Experiment gives unstrained PtTe2 (P-3m1) a volume of 24.43 Å³/atom (diffraction). At the rSCAN level, PtTe2 in P-3m1 (-2.4% biaxial strain in the (0001) plane) shows a mean atomic volume of 26.4 Å3/atom.